Crystal	Space group	System	Functional	Result	experiment
KSr2NClF	P3m1, No. 156	(01-12) face	r²SCAN	surface energy 0.4 J/m²	-
TaGaSi	Fdd2, No. 43	(110) face, slab: large	RPBE	adsorption energy of H by RPBE -0.41 eV; adsorption energy of N by RPBE -1.15 eV; adsorption energy of H less that of N by RPBE 0.73 eV	-
TaS3	P21/m, No. 11	treated as non-magnetic	r2SCAN+rVV10	energy of formation -1.0 eV per atom	-
ScTa3C3	Cmcm	-	GGA-PBEsol	density 11.75 g/cm³; energy above competing phases 37 meV/atom; states at Fermi level 0.36 per eV per atom	-
Li8Ba3Ca3Si4N12	C2, No. 5	-	PBEsol ΔSCF, scaled to measurement	estimated energy of Ce³⁺'s lowest 4f-5d absorption 2.30 eV	-
BaNb2CO3	I4/mmm, No. 139	-	r²SCAN	energy of formation -2.2 eV per atom	-
open-framework Si (Si24)	Cmcm, No. 63	-	DD-RSH-CAM	calculated band gap 1.0 eV	band gap 1.35 eV (Si24, quasi-direct)
Li5Ga4Al11O10N10	Pmc21, No. 26	-	HSE	calculated band gap with spin-orbit coupling 4.84 eV; energy above competing phases 18 meV/atom	-
K3TlTaO3F3	I4mm, No. 107	-	DD-r2SCANH with spin-orbit coupling	excess of the least direct gap over the band gap by DD-r2SCANH 0.91 eV	-
NbNi2Si2	I4/mmm, No. 139	-	r²SCAN	volume 13 Å³ per atom	-
AgPtO2	Pmmm, No. 47	-	r²SCAN	bulk modulus 127 GPa	-
ordered GeTe0.25Se0.75	R3m, No. 160	-	HSE	calculated least direct gap 0.37 eV; calculated band gap with spin-orbit coupling 0.23 eV	-
Sc2Zr10Ga4C7Br	R-3m	-	GGA-PBEsol	shear modulus 95 GPa; Young's modulus 232 GPa	-
Hf4Si3As5	P-42m, No. 111	-	r²SCAN	density 9.10 g/cm³; energy above competing phases 8 meV/atom; cohesive energy 5.26 eV/atom; states at Fermi level 0.27 per eV per atom	-
Al4SbSiTe3	C2/m, No. 12	-	r2SCAN+D4	density 3.96 g/cm³; energy above competing phases 47 meV/atom	-
ScNbRu2	F-43m, No. 216	-	r²SCAN	net moment 0.2 μB per atom	-
Fe9Zn	P4/mmm, No. 123	-	r²SCAN	volume 12 Å³ per atom	-
Li2FeCr3O8	C2/m, No. 12	-	r²SCAN	energy of formation -2.2 eV per atom	-
Y4O4NI	P-3m1, No. 164	-	r2SCAN+rVV10	calculated least direct gap 2.43 eV	-
Li3CuGa2Al2Ge8N16	P1, No. 1	-	DD-r2SCANH with spin-orbit coupling	calculated band gap 3.2 eV	-
K3Hf6N8	P-31m, No. 162	-	r²SCAN	net moment 0.0 μB per atom	-
LiBaLaWO6	R3	-	r²SCAN	energy of formation -3.0 eV per atom	-
Se4S	C2, No. 5	-	G0W0 with spin-orbit coupling	calculated band gap 2.3 eV	-
K2ZrSnTe4	P2/c, No. 13	(10-1) face, slab: large	the study of adsorption in HSE06+D4 (starting from r2SCAN+rVV10's structures)	adsorption energy of CO by HSE06+D4 -0.82 eV	-
Cs2Cd3Te4	Ibam, No. 72	-	HSE	calculated band gap 2.5 eV	band gap 2.45 eV (direct)
Sb2O3	Cmcm, No. 63	-	HSE	calculated band gap 3.8 eV	Sb2O3 (senarmontite, Fd-3m): band gap 4.2 eV
LiNb3O8	P21/c	-	r²SCAN	volume 11 Å³ per atom	volume 11.40 Å³/atom (diffraction)
Cs3NaCd4Te6	F222, No. 22	-	r2SCAN+rVV10	net moment 0.0 μB per atom	-
KLi5Nb6O12	R-3m	-	r²SCAN	bulk modulus 164 GPa	-
Al4Ge3Sb4SiO24	Pmm2, No. 25	-	r2SCAN+rVV10	density-of-states mass of the electrons 0.34 mₑ; density-of-states mass of the holes 1.39 mₑ; electrons' least distance to the next band, among the states near their edge 1.50 eV; electron mass in the lightest direction 0.32 mₑ; electron mass in the heaviest direction 0.36 mₑ; distance from the electrons' edge to the other spin's 0.00 eV	-
A15 Nb3Ge	Pm-3n	-	r²SCAN	energy of formation -0.3 eV per atom	-
HfTiCN	P4/nmm	-	r²SCAN	net moment 0.0 μB per atom	-